Relaxed structures from a DFT study of Rh on Pb's site in PbS (Fm-3m)

They can include metastable forms and reference structures, such as a clean host or a free molecule. Learned potentials proposed many of the starting structures, and made any amorphous part.

A periodic cell (Pb26RhS27, charge +3), relaxed in DD-RSH-CAM:
54
Lattice="8.9129 0 -8.9129 0 8.9129 -8.9129 8.9129 8.9129 0" pbc="T T T"
S 8.927 8.915 -15.372
S 11.894 11.884 -14.85
Pb 14.843 11.891 -14.859
S 14.881 14.871 -14.899
Pb 5.962 5.947 -11.87
S 8.893 5.973 -11.858
Pb 2.96 8.911 -11.872
S 5.957 8.907 -11.877
Pb 8.933 8.917 -11.883
Pb 5.957 11.886 -11.876
Pb 11.888 11.892 -11.9
S 14.859 11.864 -11.888
S 11.846 14.871 -11.865
S 11.836 8.914 -11.84
S 8.904 11.84 -11.838
Pb 8.931 14.91 -11.823
S 8.92 2.429 -8.914
Pb 5.995 2.926 -8.914
S 5.977 5.972 -8.94
Pb 8.925 5.995 -8.906
S 11.833 5.984 -8.905
S 2.466 8.914 -8.907
Pb 5.95 8.917 -8.899
S 8.916 8.914 -8.917
Pb 11.882 8.912 -8.932
S 15.365 8.91 -8.932
S 5.996 11.841 -8.93
Pb 8.909 11.833 -8.925
S 11.851 11.853 -8.899
Pb 6.008 14.911 -8.903
Pb 11.838 14.902 -8.924
S 8.91 15.397 -8.924
Pb 8.906 2.916 -6.009
S 5.982 2.954 -5.974
Pb 11.878 5.94 -5.955
S 2.968 5.962 -5.951
S 8.927 5.984 -6
Pb 2.933 8.917 -5.987
S 5.993 8.914 -5.999
S 11.871 8.916 -5.961
Pb 14.872 8.911 -5.961
S 8.934 11.852 -5.981
Pb 11.868 11.878 -5.965
Pb 8.909 14.902 -5.995
Pb 5.946 5.937 -5.935
Pb 8.899 8.911 -5.945
Pb 2.987 5.939 -2.972
S 5.936 5.943 -2.986
Pb 0.006 2.926 -2.924
S 2.946 2.953 -2.938
Pb 5.985 8.915 -2.933
S 8.902 8.91 -2.472
Pb 2.913 2.916 -0.012
Rh 8.915 8.913 -0.007

A periodic cell (Pb26RhS27, charge -1), relaxed in DD-RSH-CAM:
54
Lattice="8.9129 0 -8.9129 0 8.9129 -8.9129 8.9129 8.9129 0" pbc="T T T"
S 11.811 11.854 -14.924
Pb 11.92 14.863 -14.857
S 14.795 14.864 -14.916
Pb 8.939 5.964 -14.837
Pb 8.932 11.85 -14.826
S 8.875 8.927 -14.654
S 11.922 14.751 -12.059
S 8.87 5.79 -11.99
S 12.035 8.889 -12.001
Pb 6.003 5.935 -11.903
S 6.036 8.907 -11.935
Pb 8.898 8.919 -11.912
S 8.869 11.824 -11.94
Pb 11.946 11.857 -11.92
S 14.819 11.881 -11.935
Pb 14.879 8.895 -11.819
Pb 5.988 11.866 -11.838
Pb 9.023 14.895 -11.799
Pb 11.789 17.732 -11.808
Pb 8.96 2.892 -11.721
Rh 10.153 16.654 -9.35
S 5.774 5.956 -8.987
S 11.727 6.119 -9.04
S 14.666 8.951 -8.959
S 3.009 9.206 -8.995
S 5.858 11.931 -8.97
S 11.79 12.109 -8.999
S 8.678 14.888 -9.033
Pb 6.03 2.928 -8.882
Pb 11.851 3.058 -8.912
S 8.844 3.214 -8.949
Pb 8.927 5.987 -8.897
Pb 14.84 6.053 -8.906
Pb 11.865 8.943 -8.912
Pb 5.931 8.958 -8.905
Pb 8.917 11.929 -8.868
Pb 3.096 5.867 -8.823
S 8.814 9.044 -8.669
Pb 5.964 0.013 -5.966
S 5.886 2.978 -6.002
S 2.914 5.878 -5.999
S 8.836 5.959 -6.02
Pb 2.923 8.912 -5.998
S 5.877 8.928 -5.988
Pb 8.895 8.929 -5.966
S 11.843 8.887 -6.018
S 8.852 11.937 -5.994
Pb 2.986 2.946 -5.872
Pb 5.998 5.964 -5.88
Pb 5.99 11.874 -5.922
S 2.915 2.969 -3.04
S 5.894 5.929 -3.042
Pb 3.005 5.951 -2.986
S 9.063 8.747 -2.262

A periodic cell (Pb26RhS27, charge -1, net moment 2 μB), relaxed in HSE06:
54
Lattice="8.9129 0 -8.9129 0 8.9129 -8.9129 8.9129 8.9129 0" pbc="T T T"
Pb 14.942 14.91 -17.784
Pb 6.03 8.912 -14.871
S 11.825 11.874 -14.902
S 14.804 14.852 -14.899
S 8.884 8.912 -14.761
Pb 8.974 11.837 -14.839
Pb 11.94 14.86 -14.828
S 11.857 14.812 -11.956
S 8.863 5.946 -11.938
S 5.894 8.905 -11.914
Pb 8.943 8.905 -11.926
S 11.854 8.889 -11.933
S 8.859 11.909 -11.925
S 14.796 11.878 -11.93
Pb 8.97 2.952 -11.792
Pb 6.016 5.949 -11.838
Pb 11.932 5.944 -11.834
Pb 2.97 8.871 -11.813
Pb 14.901 8.91 -11.831
Pb 6.007 11.877 -11.824
Pb 11.933 11.86 -11.835
Pb 8.999 14.875 -11.806
Rh 9.503 17.32 -9.536
S 5.886 5.924 -8.961
S 11.83 5.924 -8.976
S 5.875 11.883 -8.962
S 11.814 11.888 -8.966
S 8.861 15.036 -8.957
Pb 6.042 2.934 -8.862
S 8.861 3.093 -8.947
Pb 8.965 5.888 -8.877
Pb 3.011 5.956 -8.879
S 2.876 8.913 -8.916
Pb 5.982 8.916 -8.902
Pb 11.937 8.904 -8.88
S 14.738 8.907 -8.938
Pb 2.991 11.853 -8.863
Pb 8.965 11.858 -8.854
S 8.804 9.028 -8.827
S 5.889 2.965 -5.989
S 2.916 5.926 -6.003
S 8.857 5.932 -5.991
S 11.844 8.899 -5.97
S 8.856 11.89 -5.985
Pb 3.024 2.95 -5.896
Pb 0.063 5.987 -5.94
Pb 6.013 5.955 -5.903
Pb 2.987 8.903 -5.942
S 5.884 8.91 -5.95
Pb 8.97 8.907 -5.948
Pb 6.009 11.872 -5.905
S 2.913 2.941 -3.014
S 5.89 5.938 -3.014
S 8.841 8.94 -2.895

A periodic cell (Pb26RhS27, charge -1, net moment 2 μB), relaxed in DD-RSH-CAM:
54
Lattice="8.9129 0 -8.9129 0 8.9129 -8.9129 8.9129 8.9129 0" pbc="T T T"
Pb 6.029 8.909 -14.89
S 8.897 8.905 -14.863
Pb 8.965 11.833 -14.864
S 11.833 11.876 -14.898
S 14.811 14.853 -14.888
Pb 11.927 14.863 -14.825
S 8.871 5.942 -11.93
S 5.899 8.907 -11.917
Pb 8.935 8.903 -11.936
S 11.857 8.893 -11.926
S 8.871 11.905 -11.936
S 14.809 11.881 -11.922
S 11.845 14.83 -11.928
Pb 6.001 5.947 -11.842
Pb 11.919 5.954 -11.834
Pb 2.959 8.903 -11.812
Pb 5.999 11.877 -11.836
Pb 11.926 11.863 -11.834
Pb 8.963 14.873 -11.815
Rh 9.267 17.525 -9.28
S 8.877 3.004 -8.95
S 11.834 5.92 -8.963
S 5.896 11.875 -8.956
S 11.84 11.884 -8.958
Pb 6.048 2.926 -8.876
S 5.89 5.92 -8.948
Pb 8.967 5.878 -8.893
Pb 2.993 5.969 -8.873
S 2.854 8.906 -8.913
Pb 5.977 8.909 -8.916
Pb 11.955 8.904 -8.893
S 14.84 8.901 -8.936
S 8.841 8.986 -8.868
Pb 2.99 11.838 -8.873
Pb 8.971 11.868 -8.874
Pb 6.043 14.89 -8.881
S 8.868 15.017 -8.948
S 5.897 2.966 -5.988
S 2.927 5.928 -5.998
S 8.866 5.927 -5.981
Pb 0.054 5.974 -5.962
Pb 2.982 8.904 -5.96
S 5.898 8.907 -5.954
S 11.861 8.904 -5.96
S 8.871 11.886 -5.987
Pb 3.021 2.955 -5.907
Pb 6.004 5.953 -5.915
Pb 8.962 8.906 -5.948
Pb 6.005 11.87 -5.911
S 2.924 2.947 -3.015
S 5.905 5.938 -3.008
Pb 0.049 2.934 -2.894
Pb 5.999 8.912 -2.932
S 8.862 8.925 -2.874

A periodic cell (Pb26RhS27, net moment 1 μB), relaxed in DD-RSH-CAM:
54
Lattice="8.9129 0 -8.9129 0 8.9129 -8.9129 8.9129 8.9129 0" pbc="T T T"
Pb 8.948 6.022 -14.863
Pb 6.01 8.942 -14.868
S 8.896 8.904 -14.873
Pb 11.881 8.938 -14.881
Pb 8.934 11.858 -14.891
S 11.846 11.863 -14.884
S 14.833 14.843 -14.91
Pb 11.915 14.89 -14.849
Pb 8.916 8.94 -11.998
S 8.859 5.922 -11.895
Pb 5.969 5.977 -11.856
Pb 11.9 5.976 -11.861
S 5.883 8.894 -11.889
S 11.816 8.895 -11.896
Pb 14.888 8.941 -11.858
Pb 5.962 11.902 -11.865
S 8.859 11.855 -11.891
Pb 11.887 11.902 -11.875
S 14.803 11.854 -11.899
S 11.813 14.844 -11.892
Pb 8.921 2.94 -11.828
S 8.894 2.45 -8.929
Pb 11.821 2.946 -8.904
Pb 6.035 2.96 -8.905
S 5.921 5.944 -8.944
Pb 2.943 6.015 -8.897
S 11.795 5.976 -8.936
Pb 8.945 6.098 -8.899
S 2.47 8.917 -8.916
Pb 11.878 8.945 -8.908
S 15.322 8.903 -8.94
Rh 17.813 8.92 -8.924
Pb 5.983 8.951 -8.912
S 8.916 8.96 -8.928
S 5.939 11.804 -8.939
S 11.812 11.836 -8.931
Pb 8.929 11.854 -8.905
Pb 6.063 14.949 -8.903
S 8.892 15.391 -8.94
S 5.922 2.936 -5.993
S 2.928 5.935 -5.984
S 8.882 5.934 -5.999
S 5.933 8.892 -5.986
S 11.851 8.901 -5.981
S 8.885 11.857 -5.983
Pb 2.99 2.99 -5.936
Pb 5.987 5.974 -5.937
Pb 5.978 11.91 -5.941
Pb 8.929 8.941 -5.836
S 2.902 2.938 -2.98
S 5.89 5.928 -2.991
S 8.859 8.9 -2.979
Pb 2.921 0.024 -2.932
Pb 8.932 6.022 -2.921

A periodic cell (Pb26RhS27, atomic moments summing to 0.9 μB), relaxed in r2SCAN+rVV10:
54
Lattice="8.9129 0 -8.9129 0 8.9129 -8.9129 8.9129 8.9129 0" pbc="T T T"
Pb 8.941 6.016 -14.877
Pb 6.004 8.938 -14.883
S 8.903 8.907 -14.926
Pb 8.931 11.857 -14.896
S 11.854 11.872 -14.88
S 14.836 14.847 -14.902
Pb 8.91 8.935 -12.017
S 8.866 5.929 -11.894
Pb 5.961 5.972 -11.871
Pb 11.892 5.969 -11.871
S 5.893 8.898 -11.894
S 11.817 8.9 -11.888
Pb 14.88 8.936 -11.862
Pb 5.955 11.898 -11.878
S 8.866 11.858 -11.887
Pb 11.883 11.903 -11.884
S 14.813 11.861 -11.898
S 11.823 14.851 -11.89
Pb 8.915 2.941 -11.831
S 8.895 2.451 -8.925
Pb 6.026 2.962 -8.912
Pb 11.834 2.958 -8.906
S 5.927 5.95 -8.942
Pb 2.941 6.007 -8.902
S 11.814 5.972 -8.931
Pb 8.941 6.079 -8.904
S 2.464 8.92 -8.912
Pb 5.971 8.946 -8.912
Pb 11.889 8.938 -8.914
S 15.323 8.903 -8.948
S 8.912 8.952 -8.912
S 5.936 11.82 -8.938
S 11.819 11.841 -8.928
Pb 8.923 11.868 -8.91
Pb 6.041 14.929 -8.91
S 8.889 15.382 -8.936
S 5.925 2.942 -5.988
S 2.935 5.939 -5.976
S 8.89 5.938 -5.989
Pb 2.964 8.936 -5.974
S 5.937 8.897 -5.985
S 11.854 8.907 -5.969
S 8.892 11.86 -5.975
Pb 2.985 2.988 -5.931
Pb 5.979 5.969 -5.939
Pb 11.907 5.973 -5.934
Pb 5.972 11.906 -5.94
Pb 8.93 8.938 -5.808
S 2.91 2.946 -2.975
S 5.898 5.931 -2.991
Pb 2.922 0.019 -2.931
Pb 8.924 6.013 -2.921
S 8.861 8.905 -2.907
Rh 8.901 8.919 -0.022

A periodic cell (Pb26RhS27, charge -2, atomic moments summing to 0.9 μB), relaxed in r2SCAN+rVV10:
54
Lattice="8.9129 0 -8.9129 0 8.9129 -8.9129 8.9129 8.9129 0" pbc="T T T"
Pb 8.935 6.016 -14.878
Pb 11.836 8.907 -14.863
Pb 8.926 11.849 -14.878
S 11.832 11.862 -14.881
S 14.818 14.827 -14.863
S 8.869 8.917 -14.721
S 11.941 14.714 -11.993
Pb 6.001 5.939 -11.866
S 8.915 5.86 -11.932
S 11.923 8.839 -11.945
S 5.983 8.877 -11.897
Pb 8.902 8.91 -11.898
S 8.904 11.84 -11.88
Pb 11.918 11.828 -11.87
S 14.843 11.858 -11.908
Pb 8.954 2.924 -11.785
Pb 14.893 8.896 -11.819
Pb 5.974 11.867 -11.843
Pb 8.983 14.889 -11.831
Pb 11.796 17.72 -11.813
Rh 9.937 17.131 -9.666
S 11.883 5.907 -8.978
S 11.845 11.851 -8.958
Pb 11.796 14.961 -8.995
S 8.845 15.067 -8.968
Pb 5.997 2.95 -8.888
Pb 11.858 2.988 -8.908
S 8.876 3.123 -8.9
S 5.965 5.93 -8.922
Pb 8.919 5.942 -8.898
Pb 14.888 6.035 -8.911
Pb 5.973 8.935 -8.917
Pb 11.906 8.928 -8.911
S 14.741 8.93 -8.91
S 5.907 11.913 -8.934
Pb 8.936 11.922 -8.881
S 3.035 9.014 -8.831
S 8.83 9.073 -8.768
Pb 5.976 0.012 -5.972
S 5.892 2.967 -5.955
S 2.923 5.904 -6.001
S 8.863 5.931 -5.976
Pb 11.911 5.947 -5.982
S 11.86 8.885 -6.014
Pb 11.891 11.878 -5.951
Pb 5.955 5.975 -5.949
S 5.894 8.901 -5.923
Pb 8.942 8.928 -5.917
Pb 5.974 11.875 -5.928
S 8.869 11.905 -5.924
S 2.949 2.896 -3.005
Pb 2.998 5.932 -2.983
S 5.938 5.893 -2.988
S 8.854 8.835 -2.827
